DFT results

Task: estimate the DFT (r2SCAN) result for V2TaZrGe2 in P4mm (remark: without LO-TO splitting).
Answer: highest phonon wavenumber at q = 0 (without LO–TO splitting) 332 cm^-1

Task: estimate the MS-PBEl result for ordered YHf0.75Zr0.25Sb in C2/m (remark: doubtful: it includes the strain energy of another functional's geometry).
Answer: formation energy per atom -0.82 eV atom⁻¹

Q: What does DFT (r2SCAN) give for SnTi6Sb2 in P-62m (remark: doubtful: the average over energy may be far from the value at the Fermi level itself, and can even change the other way)?
A: The density of states within about 0.2 eV of the Fermi energy is 0.597 states/eV per atom.

Task: estimate the PET-OMAD-S (machine-learned potential) result for Ga2In5Sb7 in I-4m2.
Answer: volume per atom 32.8 Å³/atom

Q: What does HISS give for CoFe2 in I4/mmm (at a pressure of 16 GPa)?
A: The total magnetic moment per atom is 2.57 Bohr magnetons per atom.

Q: What does DFT (LDA) give for LuPtGe3 in I4mm?
A: The formation energy per atom is -0.48 eV atom⁻¹.

Q: What does vdW-DF3-opt1 give for ZrTiC in C2/m?
A: The volume per atom is 14.9 Å³/atom.

Task: estimate the DFT (r2SCAN) result for AlCuAuZr in F-43m.
Answer: ρ 9.453 g/cm^3, average distance from each atom to its closest neighbor 2.785 angstrom, lattice parameter a 6.432 angstrom and mean Au-site bond distance (CN = 8) 2.785 angstrom

Task: estimate the MACE-MPA-0 (machine-learned potential) result for CuGaCl4 in I-4 (-2% biaxial strain in the (001) plane) (remark: doubtful: it relaxed to a cell whose proportions differ from the given one's by over 8%).
Answer: strain energy 0.539 meV atom⁻¹ and mean in-plane stress (negative in compression) -0.152 GPa

Q: What does CAM-B3LYP give for Ba2TiSnO6 in Fm-3m (at 6 GPa)?
A: The volume per atom is 13.0 Å³/atom.

Task: estimate the hybrid DFT (HSE06) result for cubic perovskite SrFeO3 in Pm-3m (+3% uniaxial strain along [001]).
Answer: total magnetic moment per atom 0.80 Bohr magnetons per atom
Experimentally, unstrained SrFeO3 (Pm-3m) has a saturation moment per atom of 0.7 μB (in a saturating field, 4 K, pulsed-field magnetization along [111]).

Task: estimate the DFT (r2SCAN) result for Na2ScInI4Br2 in P-1 (remark: doubtful).
Answer: conduction-band effective mass 1.09 m0

Q: What does HSE06+D3(BJ) give for TaWV2S8 in Pmm2 (+2.4% biaxial strain in the (010) plane)?
A: The density of states within about 0.4 eV of the Fermi energy is 0.109 states/eV per atom, the near-EF spin polarization is -3.68 %, the maximum local spin moment is 1.448 Bohr magnetons, the strain energy is 15.91 meV atom⁻¹ and the mean in-plane stress (negative in compression) is 5.941 GPa.

Task: estimate the PBEsol+D3(BJ) result for Li2O in P42/mnm (+0.75% axial strain in the [100] direction).
Answer: volume per atom 9.0 Å³/atom
Experiment gives unstrained Li2O (Fm-3m) a volume of 8.19 Å³/atom (diffraction).

Task: estimate the PET-OMAD-S (machine-learned potential) result for Ca4PbTeSe4 in I4/m (remark: without LO-TO splitting).
Answer: highest phonon wavenumber at q = 0 (without LO–TO splitting) 197 cm^-1

Q: What does hybrid DFT (HSE06) give for CuCdLa2Si2 in P-6m2 (remark: without LO-TO splitting)?
A: The highest phonon wavenumber at q = 0 (without LO–TO splitting) is 327 cm^-1.

Q: What does DFT (LDA) give for CrB-type NbB in Cmcm?
A: The formation energy per atom is -0.80 eV atom⁻¹.

Task: estimate the DFT (r2SCAN) result for CaAlSb in I4/mmm (on the lattice of CaMgSb).
Answer: density of states within about 0.2 eV of the Fermi energy 0.508 states/eV per atom

Q: What does PBE0 give for ordered In0.25Ga0.75P0.75Sb0.25 in Pm (under +4.5% shear between [010] and [100])?
A: The calculated lowest direct bandgap is 1.187 eV, the strain energy is 6.804 meV atom⁻¹ and the σ_shear is 2.049 GPa.

Q: What does DFT (r2SCAN) give for Au2SbAsS4 in P1?
A: The calculated bandgap energy is 1.29 eV.

Task: estimate the DFT-PBEsol result for SrPbP in P4/nmm (at 4.5 GPa).
Answer: volume per atom 26.6 Å³/atom

Task: estimate the DFT-PBEsol result for CdRuF6 in R-3.
Answer: formation energy per atom -1.87 eV atom⁻¹

Task: estimate the DFT-PBEsol result for La2BCl in R-3m.
Answer: bulk modulus 56 GPa

Task: estimate the hybrid DFT (HSE06) result for Sc3Pt2Al in Immm (remark: without LO-TO splitting).
Answer: highest phonon wavenumber at q = 0 (without LO–TO splitting) 355 cm^-1